Simulation summary

When SmSeF [P4/nmm] is calculated with r²SCAN, the calculated E_gap is 0.00 eV.
When Zr2FeNi9 [P4/mmm] is calculated with HSE, the calculated E_gap is 0.00 eV.
We ran MS-B86bl on Mn₃CuAl₄ [Pmmm, #47] (biaxially strained by -1.2% in the (001) plane) and found that its calculated E_gap is 0.00 eV.
We ran HSE06+D3 on Ga7AlSe5S3 [P3m1] (+4.5% shear strain between [1-100] and [11-20]) and found that its calculated E_gap is 1.92 eV.
We ran HSE on La₅As₄P [R3̄m, #166] (remark: doubtful: the gap is so narrow that the bands may be crossed or inverted) and found that its calculated E_gap is 0.07 eV.
When Pb₂SnZnTe₄ [C2/m, #12] is calculated with SOGGA, the calculated E_gap is 0.00 eV.
When Y₂ScInN₄ [I4̄m2, #119] is calculated with GGA-PBEsol, the calculated E_gap is 0.73 eV.
We ran GGA-PBEsol on Pb₄Hf₃RuO₁₂ [P4/mmm, #123] and found that its calculated E_gap is 0.00 eV.
Experimentally, unstrained Ta (Im-3m) has a band gap of 0 eV (a metal, no gap). We ran HSE on Ta [Im-3m] (+1% biaxial strain in the (111) plane, other dimensions held) and found that its calculated E_gap is 0.00 eV.
In experiments on Sb2Se1.5Te1.5 (alloy), the optical gap is 0.09 eV (optical properties). When Sb₄Se₃Te₃ [R3̄m, #166] is calculated with HSE06+D3(BJ), the calculated E_gap is 0.21 eV.
When CsCrSb₂S₇ [C2, #5] is calculated with HSE, the calculated E_gap is 2.44 eV.
When TiZrTaSe₆ [P3m1, #156] is calculated with HISS, the calculated E_gap is 0.00 eV.
We ran HSE on K₂MgCl₂I₂ [I4/mmm, #139] (P = 1 GPa) and found that its calculated E_gap is 4.83 eV.
When In₃Al₂P₂N₂As [Pm, #6] (+2% [001] uniaxial strain) is calculated with GGA-PBEsol, the calculated E_gap is 0.00 eV.
Measurements on unstrained AlN (P63mc) find a band gap of 5.9 eV. We ran HISS on wurtzite AlN [P6₃mc, #186] (sheared by +1.12% between the [112̄0] and [11̄00] axes) and found that its calculated E_gap is 6.77 eV.
We ran r2SCAN-L on Cr₂PtB₂ [Immm, #71] (remark: not the ground state; doubtful) and found that its calculated E_gap is 0.00 eV.
We ran rev-vdW-DF2 on MgPt4PdSb [P4/mmm] (+0.75% biaxial strain in the (001) plane) and found that its calculated E_gap is 0.00 eV.
When ZnS (β, F-43m) is measured, the band gap is 3.54 eV (300 K). When 9R-ZnS [R3m, #160] is calculated with HSE, the calculated E_gap is 3.33 eV.
When Y6As2SbBi3 [C2/m] is calculated with AM05, the calculated E_gap is 0.00 eV.
We ran r²SCAN on Ge₂Te₅ [C2/m, #12] and found that its calculated E_gap is 0.17 eV.
When MnAu2Ag6 [P-1] (-1% uniaxial strain along [100]) is calculated with HSE, the calculated E_gap is 0.00 eV.
When LiAgCrO₄ [I4̄, #82] (+3.6% uniaxial deformation along [001], cell otherwise fixed) is calculated with HSE, the calculated E_gap is 3.33 eV.
We ran vdW-DF-C09 on BaRhPO₆ [P3̄1c, #163] and found that its calculated E_gap is 0.00 eV.
When AsSb (R3m) is measured, the band gap is 0 eV (metallic, no gap). When AsSb [P63mc] is calculated with HSE12s, the calculated E_gap is 0.00 eV.